DFT results

| crystal | symmetry | system | experiment | theory | result |
|---|---|---|---|---|---|
| HfTi<sub>3</sub>O<sub>8</sub> | Immm, #71 | (001) biaxial strain, ε = +0.75% | - | DFT-PBEsol | lattice constant a 6.068 Å; lattice constant b 6.600 Å; lattice constant c 6.581 Å; density 5.671 g/cm³; mean distance to the nearest neighbour 1.965 Å; shortest distance from O to its first shell of neighbours 1.949 Å |
| simple cubic elemental bismuth | Pm-3m, #221 | at 3 GPa | Bi (rhombohedral, R-3m) at ambient pressure: density = 9.8 g/cm³ (298 K) | DFT-PBE | lattice constant a 3.214 Å; density 10.46 g/cm³; mean distance to the nearest neighbour 3.214 Å; shortest distance from Bi to its first shell of neighbours 3.214 Å; longest distance from Bi to its first shell of neighbours 3.214 Å; change in volume -5.445 % |
| AlGaB2N4 | Amm2 | -1% uniaxial strain along [001] | - | DFT-PBEsol | lattice constant a 2.814 Å; lattice constant b 5.621 Å; lattice constant c 8.269 Å; density 4.427 g/cm³; mean distance to the nearest neighbour 1.691 Å; shortest distance from Al to its first shell of neighbours 1.846 Å |
| WMoTe<sub>4</sub> | - | free-standing 2D crystal | - | DFT-r2SCAN | lattice constant a 3.562 Å; lattice constant b 6.170 Å; mean distance to the nearest neighbour 2.727 Å; height between the outermost atoms 3.589 Å; shortest distance from W to its first shell of neighbours 2.726 Å; longest distance from W to its first shell of neighbours 2.729 Å |
| Cd<sub>5</sub>S<sub>3</sub>Se<sub>2</sub> | R3m, #160 | (0001) biaxial strain, ε = +2% | - | DFT-PBEsol | lattice constant a 4.278 Å; lattice constant c 50.54 Å; density 5.075 g/cm³; mean distance to the nearest neighbour 2.560 Å; shortest distance from Cd to its first shell of neighbours 2.531 Å; longest distance from Cd to its first shell of neighbours 2.644 Å |
| tetragonal lead titanium oxide | - | (110) biaxial strain, ε = +1% | unstrained PbTiO3 (perovskite, P4mm): density = 8.014 g/cm³ (from unit-cell volume); unstrained PbTiO3 (tetragonal perovskite, P4mm): a = 3.902, c = 4.143 Å | DFT-PBEsol | lattice constant a 3.871 Å; density 7.809 g/cm³; mean distance to the nearest neighbour 1.991 Å; shortest distance from Ti to its first shell of neighbours 1.757 Å; longest distance from Ti to its first shell of neighbours 1.975 Å; strain normal to the (110) plane -0.515 % |
| CaVS3 | P4mm | spins alternating (001) planes | - | DFT-PBE | lattice constant a 4.445 Å; lattice constant c 5.728 Å; density 2.747 g/cm³; mean distance to the nearest neighbour 2.371 Å |
| Fe<sub>3</sub>Au<sub>3</sub>O<sub>8</sub> | R32, #155 | (0001) biaxial strain, ε = -3% | - | DFT-PBE | lattice constant a 7.591 Å; lattice constant c 10.19 Å; density 8.685 g/cm³; mean distance to the nearest neighbour 1.900 Å; shortest distance from Fe to its first shell of neighbours 1.814 Å; longest distance from Fe to its first shell of neighbours 1.911 Å |
| KO (dipotassium peroxide) | P-62m, #189 | - | KO (Cmce): density = 2.4 g/cm³ | DFT-PBEsol | lattice constant a 6.994 Å; lattice constant c 5.029 Å; density 2.576 g/cm³; mean distance to the nearest neighbour 2.074 Å |
| Rb<sub>2</sub>V<sub>5</sub>O<sub>13</sub> | I4mm, #107 | - | - | PBE+U | lattice constant a 7.977 Å; lattice constant c 11.52 Å |
| Sc<sub>2</sub>YAlAs<sub>4</sub> | Pmmm, #47 | at 5 GPa | - | DFT-PBEsol | lattice constant a 3.786 Å; lattice constant b 5.453 Å; lattice constant c 7.548 Å; density 5.386 g/cm³; mean distance to the nearest neighbour 2.630 Å; mean distance from the As site to its 6 nearest neighbours 2.693 Å |
| Hf2S3O | P21 | -2.4% biaxial strain in the (100) plane | - | DFT-PBE | lattice constant a 6.004 Å; lattice constant b 5.839 Å; lattice constant c 6.442 Å; density 6.933 g/cm³; mean distance to the nearest neighbour 2.290 Å; shortest distance from O to its first shell of neighbours 2.097 Å |
| Ba<sub>2</sub>LaTaO<sub>6</sub> | R-3, #148 | (0001) biaxial strain, ε = +3% | - | DFT-PBE | lattice constant a 6.372 Å; lattice constant c 14.53 Å; density 6.733 g/cm³; mean distance to the nearest neighbour 2.231 Å; shortest distance from Ta to its first shell of neighbours 2.034 Å; longest distance from Ta to its first shell of neighbours 2.034 Å |
| GeHf<sub>5</sub>N<sub>8</sub> | I-4, #82 | (001) biaxial strain, ε = -0.75% | - | DFT-PBE | lattice constant a 7.512 Å; lattice constant c 7.359 Å; density 8.615 g/cm³; mean distance to the nearest neighbour 1.990 Å; shortest distance from Hf to its first shell of neighbours 2.038 Å; longest distance from Hf to its first shell of neighbours 2.104 Å |
| Mg4CePtAg2 | R-3m | - | - | DFT-PBEsol | lattice constant a 4.645 Å; lattice constant c 26.26 Å; density 6.582 g/cm³; mean distance to the nearest neighbour 2.732 Å; shortest distance from Pt to its first shell of neighbours 2.552 Å; longest distance from Pt to its first shell of neighbours 2.787 Å |
| W<sub>2</sub>Mo<sub>2</sub>GeSi<sub>7</sub> | P4mm, #99 | (001) biaxial strain, ε = -2.4% | - | DFT-r2SCAN | lattice constant a 3.146 Å; lattice constant c 15.87 Å; density 8.759 g/cm³; mean distance to the nearest neighbour 2.579 Å; shortest distance from Ge to its first shell of neighbours 2.618 Å; longest distance from Ge to its first shell of neighbours 2.701 Å |
| alpha-tungstic oxide | P4/ncc, #130 | at 2 GPa | WO3 (P21/c) at ambient pressure: density = 7.3 g/cm³; WO3 (P4/ncc) at ambient pressure: a = 5.288, c = 7.863 Å (diffraction) | DFT-PBEsol | lattice constant a 5.210 Å; lattice constant c 7.788 Å; density 7.283 g/cm³; mean distance to the nearest neighbour 1.835 Å; shortest distance from O to its first shell of neighbours 1.772 Å; longest distance from O to its first shell of neighbours 1.899 Å |
| Hf<sub>2</sub>ZrO<sub>6</sub> | P-3m1, #164 | - | - | DFT-PBEsol | lattice constant a 3.571 Å; lattice constant c 8.748 Å; density 9.353 g/cm³; mean distance to the nearest neighbour 2.183 Å; shortest distance from Zr to its first shell of neighbours 2.190 Å; longest distance from Zr to its first shell of neighbours 2.199 Å |
| KLaRu2O6 | I-42m | - | - | DFT-r2SCAN | lattice constant a 5.515 Å; lattice constant c 7.979 Å; density 6.515 g/cm³; mean distance to the nearest neighbour 2.101 Å; shortest distance from Ru to its first shell of neighbours 1.986 Å; longest distance from Ru to its first shell of neighbours 1.995 Å |
| Sn3SiO8 | R-3 | +2.4% biaxial strain in the (0001) plane | - | DFT-PBEsol | lattice constant a 7.073 Å; lattice constant c 8.711 Å; density 6.760 g/cm³; mean distance to the nearest neighbour 1.938 Å; shortest distance from Sn to its first shell of neighbours 2.051 Å; longest distance from Sn to its first shell of neighbours 2.199 Å |
| Mo2S3Se | - | sheet | - | DFT-PBE | lattice constant a 3.217 Å; lattice constant b 5.566 Å; mean distance to the nearest neighbour 2.431 Å; height between the outermost atoms 3.285 Å |
| BiTe (bismuth monotelluride) | R-3m, #166 | - | BiTe (tsumoite, hexagonal, P-3m1): density = 8.16 g/cm³ | DFT-PBE | lattice constant a 4.838 Å; lattice constant c 9.986 Å; density 8.284 g/cm³; mean distance to the nearest neighbour 3.251 Å; shortest distance from Bi to its first shell of neighbours 3.251 Å; longest distance from Bi to its first shell of neighbours 3.251 Å |
| Cd2SeTe | Pmn21 | - | - | DFT-r2SCAN | lattice constant a 4.487 Å; lattice constant b 7.773 Å; lattice constant c 7.331 Å; density 5.603 g/cm³; mean distance to the nearest neighbour 2.702 Å; shortest distance from Te to its first shell of neighbours 2.810 Å |
| NbMo | Cmm2, #35 | (001) biaxial strain, ε = -0.5% | - | DFT-r2SCAN | lattice constant a 3.198 Å; lattice constant b 4.560 Å; lattice constant c 13.68 Å; density 9.433 g/cm³; mean distance to the nearest neighbour 2.747 Å; shortest distance from Mo to its first shell of neighbours 2.688 Å |
| Ba<sub>2</sub>FeTaO<sub>6</sub> (barium iron tantalate) | Fm-3m, #225 | - | - | PBE+U | lattice constant a 8.174 Å |
| HfZrSiGe | Pm, #6 | (001) biaxial strain, ε = -2% | - | DFT-r2SCAN | lattice constant a 5.214 Å; lattice constant b 3.707 Å; lattice constant c 7.655 Å; density 8.832 g/cm³; mean distance to the nearest neighbour 2.580 Å; shortest distance from Zr to its first shell of neighbours 2.675 Å |
| Li<sub>2</sub>CuAlAs<sub>2</sub> | R3m, #160 | at 10 GPa | - | DFT-PBEsol | lattice constant a 3.960 Å; lattice constant c 19.46 Å; density 4.792 g/cm³; mean distance to the nearest neighbour 2.354 Å |
| TiCr<sub>2</sub>Ge<sub>6</sub> | C222, #21 | - | - | DFT-PBE | lattice constant a 4.827 Å; lattice constant b 8.312 Å; lattice constant c 6.672 Å; density 7.290 g/cm³; mean distance to the nearest neighbour 2.591 Å; shortest distance from Ge to its first shell of neighbours 2.566 Å |
| CsCuFeF<sub>6</sub> | C2/c, #15 | - | - | PBE+U | lattice constant a 10.27 Å; lattice constant b 10.79 Å; lattice constant c 7.237 Å; β of the conventional cell 132.3 ° |
| HgZnSe2 | R3m | - | - | DFT (LDA) | lattice constant a 4.111 Å; lattice constant c 20.35 Å; density 7.093 g/cm³; mean distance to the nearest neighbour 2.473 Å |
| TiPdGe<sub>2</sub> | Pmn2<sub>1</sub>, #31 | - | - | DFT-PBEsol | lattice constant a 4.039 Å; lattice constant b 5.909 Å; lattice constant c 5.242 Å; density 7.951 g/cm³; mean distance to the nearest neighbour 2.569 Å; shortest distance from Ti to its first shell of neighbours 2.611 Å |
| YBaCuFeO<sub>5</sub> | P4mm, #99 | - | a = 3.867, c = 7.656 Å | DFT-PBE | lattice constant a 3.894 Å; lattice constant c 7.815 Å; density 5.963 g/cm³; mean distance to the nearest neighbour 2.083 Å; shortest distance from Ba to its first shell of neighbours 2.790 Å; longest distance from Ba to its first shell of neighbours 2.958 Å |